Calculated properties

At the LAK level, TiNb4 (I4/m) shows a N(E) within ~0.2 eV of E_F of 1.429 states/eV per atom.
At the DFT-PBEsol level, Pb4SnSTe4 (I4mm) shows a V/N of 31 A^3/atom.
At the DFT-r2SCAN level, HfFeCoSi (P4222) shows a net magnetization of 0.3 μ_B/atom.
According to DFT-PBEsol, LaZrN2 (R-3m) has a lowest Γ-point phonon frequency excluding acoustic modes (imaginary reported as negative) of 125.2 cm-1.
At the DFT-HSE06 level, Li2GeF6 (P321) shows a computed E_gap of 9.1 eV.
According to DFT-PBEsol, ErOs2 (Fd-3m) has a net magnetization of 0.9 μ_B/atom. Experimentally, ErOs2 (P63/mmc) has a saturation moment per atom of 1.77 μB.
According to PBEsol+DMFT, TiCuSiP (P4/nmm) (constrained to the ZrCuSiP lattice) has a largest persistent d-electron local moment in the paramagnet of 0.079 μ_B, a largest instantaneous d-electron local moment of 1.613 μ_B and a quasi-particle mass in units of the bare band mass of 1.109.
At the MACE-MPA-0 (machine-learned potential) level, ζ-MnZn13 shows a formation enthalpy of 0.0 eV per atom.
According to WC, Nb2MoIr (P4/mmm) (remark: doubtful: it includes the strain energy of another functional's geometry) has a formation enthalpy of -0.3 eV per atom.
According to MS-PBEl, InB4N5 (I-4) has a V/N of 7 A^3/atom.
At the AM05 level, Ta3WB3 (R3m) shows a computed E_gap of 0.0 eV.
At the DFT (LDA) level, CClN (R3m) shows a single-crystal elastic constant C13 of 1.90 GPa, a single-crystal elastic constant C33 of 108.5 GPa, a single-crystal elastic constant C44 of 3.10 GPa and a Hill-averaged Poisson ratio of 0.297.
According to r²SCAN+D3(BJ), C6H6BrN (P2_1/m) (under an applied pressure of 6 GPa) has a V/N of 9 A^3/atom. In the lab, C6H6BrN (P21/m) at ambient pressure shows a volume of 11.43 Å³/atom (120 K, diffraction).
According to GW (G₀W₀@HSE06), Y2ScInN4 (Pmmm) has a computed E_gap of 1.7 eV.
According to DFT-PBEsol, Al3B3Sb4As2 (P3m1) has a θ_D from elastic constants of 335.3 K.
At the HISS level, RhPdBi (P4/nmm) (remark: without LO-TO splitting) shows a highest-frequency Γ mode without LO–TO splitting of 229 cm-1.